Computed values

Compound  Space group  Case  Method  Remark  Result  experiment
TlGaTeSe  Ama2, orthorhombic  -  DFT-r2SCAN  -  hole mass (harmonic mean over directions) 0.446 m_e  -
TiTaGeSi$_3$  C222, orthorhombic  -  PET-OMat-S (machine-learned potential)  -  shear modulus (Hill average) 108.3 GPa; Young's modulus (Hill average) 263.2 GPa  -
ordered In$_{0.5}$Ga$_{0.5}$S$_{0.5}$Se$_{0.5}$  P$\bar{6}$m2, hexagonal  -  r2SCAN+rVV10  doubtful: it includes the strain energy of another functional's geometry  formation energy -0.67 eV/atom  -
ordered In$_{0.5}$Ga$_{0.25}$Al$_{0.25}$As  Pmm2, orthorhombic  +0.5% biaxial strain in the (100) plane  DFT-PBE  -  lattice constant a 4.198 Å; lattice constant b 4.236 Å; lattice constant c 12.01 Å; density 4.868 g/cm³; mean distance to the nearest neighbour 2.568 Å; shortest distance from In to its first shell of neighbours 2.652 Å  -
wurtzite MgTe  -  -  DFT-PBE  -  lowest optical phonon at the zone centre (negative if imaginary) 39.38 cm⁻¹; mean electronic relative permittivity 5.480; long-wavelength refractive index (mean over directions) 2.341; birefringence (extraordinary less ordinary index) 0.024  -
CoAgCu  P3m1  +4.5% shear strain between [11-20] and [0001]  AM05  -  magnetic moment 0.00 μB/atom  -
α-Sr2VO4  I4/mmm  -1.5% biaxial strain in the (110) plane  optB86b-vdW  -  magnetic moment 0.12 μB/atom  -
ordered Ge$_{0.125}$Si$_{0.875}$  R3, rhombohedral  -1.5% biaxial strain in the (0001) plane  PET-OMat-S (machine-learned potential)  -  volume 18.4 Å³/atom  -
GaAl$_2$As$_2$Sb  P3m1, trigonal  -  r2SCAN+D4  -  electron effective mass 0.08 m_e  -
ilmenite-type LiNbO$_3$  -  -  vdW-DF-cx  -  calculated band gap 3.85 eV  LiNbO3 (trigonal, R3c): band gap = 4.0 eV
GeSi$_5$  P3m1, trigonal  +1% uniaxial strain along [0001]  DFT-PBE  -  electron effective mass 0.27 m_e  -
CdSnO$_2$  -  2D sheet  DFT-PBE  doubtful  ionization potential 5.10 eV  -
rock salt CaS  -  -  PBE+SOC  -  calculated smallest direct gap 3.178 eV  smallest direct gap = 5.34 eV (NaCl structure, 2 K, at X)
MgAl$_2$S$_4$  Pnma, orthorhombic  +0.75% biaxial strain in the (010) plane  DFT-PBEsol  -  volume 19.1 Å³/atom  unstrained MgAl2S4 (Pnma): volume = 19.10 Å³/atom (diffraction)
ordered W$_{0.5}$Mo$_{0.5}$SSe  P$\bar{6}$m2, hexagonal  +3.6% biaxial strain in the (0001) plane  PBE+D3(BJ)  -  volume 19.6 Å³/atom  -
L12 TaIr$_3$  Pm$\bar{3}$m, cubic  +2.25% biaxial strain in the (001) plane  vdW-DF-C09  -  lowest optical phonon at the zone centre (negative if imaginary) 111.0 cm⁻¹  -
Fe$_4$Co$_8$Ga$_3$Si  R$\bar{3}$m, rhombohedral  -  DFT-PBE  -  volume 11.6 Å³/atom  -
Cs$_2$Cr$_2$Sb$_2$O$_7$  C2/m, monoclinic  -  PBE+U  -  magnetic moment 0.00 μB/atom  -
ZrTaC  P3m1, trigonal  -  SevenNet-l3i5 (machine-learned potential)  without LO-TO splitting  highest zone-center phonon 575 cm-1  -
Ta$_2$O$_5$  Pmmn, orthorhombic  -1.5% uniaxial strain along [001]  PET-OMat-S (machine-learned potential)  -  volume 14.0 Å³/atom  unstrained Ta2O5 (Pmmm): volume = 12.73 Å³/atom (diffraction)
AgInTe2  R-3m  -  DFT-PBEsol  -  density of states within about 0.2 eV of the Fermi level 0.545 states/eV per atom; mean Fermi velocity 6.414 10⁵ m/s; shear modulus (Hill average) 23.58 GPa; Young's modulus (Hill average) 62.81 GPa; energy relative to the I-42d structure 50.90 meV/atom; Poisson's ratio (Hill average) 0.332  -
GaBNAs  P$\bar{6}$m2, hexagonal  -1% uniaxial strain along [11-20]  HSE06@PBE  -  calculated smallest direct gap 1.204 eV  -
ferroelectric NaNO$_2$  -  +3% shear strain between [001] and [100]  PET-MAD-S 1.6 (machine-learned potential)  without LO-TO splitting  highest zone-center phonon 1329 cm-1  unstrained NaNO2 (ferroelectric, Imm2): highest zone-centre phonon = 1320 cm⁻¹ (298 K, A1 internal mode nu1, only TO modes listed)
ScV$_2$F$_{11}$  I4/mcm, tetragonal  -  PBE+U  -  largest spin moment on one atom 1.000 μB  -